Simulation summary

A-type lanthana, at 9 GPa by PBEsol => lattice constant a 3.864 Å, lattice constant c 5.757 Å, density 7.267 g/cm³, mean distance to the nearest neighbour 2.380 Å, shortest distance from La to its first shell of neighbours 2.319 Å, longest distance from La to its first shell of neighbours 2.623 Å; vs measured: La2O3 (P-3m1) at ambient pressure: a = 3.93, c = 6.12 Å (powder X-ray diffraction), density = 6.51 g/cm³ (approximate)
rhombohedral SnSi7 (R3m, rhombohedral) by PBEsol => lattice constant a 3.932 Å, lattice constant c 38.74 Å, density 3.028 g/cm³, mean distance to the nearest neighbour 2.374 Å
demicheleite-(Cl) (BiSCl) (Pnma), at 3 GPa by r2SCAN+D3(BJ) => lattice constant a 7.609 Å, lattice constant b 3.939 Å, lattice constant c 9.461 Å, density 6.476 g/cm³, mean distance to the nearest neighbour 2.719 Å, shortest distance from S to its first shell of neighbours 2.619 Å; vs measured: BiSCl (Pnma): a = 7.7, b = 4, c = 9.87 Å (diffraction, on the paper's own axes); BiSCl (Pnma) at ambient pressure: density = 6.04 g/cm³ (298 K, X-ray)
trigonal K2Pb2Si2O7 (P-3, trigonal) by PBE => lattice constant a 5.739 Å, lattice constant c 7.841 Å, density 4.906 g/cm³, mean distance to the nearest neighbour 1.926 Å; vs measured: a = 5.63, c = 7.59 Å (powder, X-ray diffraction)
cubic copper peroxide (Fd-3m, cubic) by PBE => lattice constant a 8.277 Å, density 4.477 g/cm³, mean distance to the nearest neighbour 1.946 Å, shortest distance from Cu to its first shell of neighbours 1.946 Å, longest distance from Cu to its first shell of neighbours 1.946 Å
monoclinic ZrPtS4 (P2/m, monoclinic), -1.5% uniaxial strain along [010] by PBE+D3(BJ) => lattice constant a 5.655 Å, lattice constant b 3.554 Å, lattice constant c 5.846 Å, density 5.864 g/cm³, mean distance to the nearest neighbour 2.446 Å, shortest distance from Pt to its first shell of neighbours 2.413 Å
monoclinic Au3In2Ag (C2/m, monoclinic), at 2 GPa by r2SCAN => lattice constant a 9.379 Å, lattice constant b 5.154 Å, lattice constant c 5.664 Å, density 13.39 g/cm³, mean distance to the nearest neighbour 2.775 Å, shortest distance from Au to its first shell of neighbours 2.751 Å
orthorhombic TaNbAs2 (Imm2, orthorhombic), +2.4% biaxial strain in the (100) plane by r2SCAN => lattice constant a 3.372 Å, lattice constant b 3.541 Å, lattice constant c 12.04 Å, density 9.793 g/cm³, mean distance to the nearest neighbour 2.641 Å, shortest distance from As to its first shell of neighbours 2.638 Å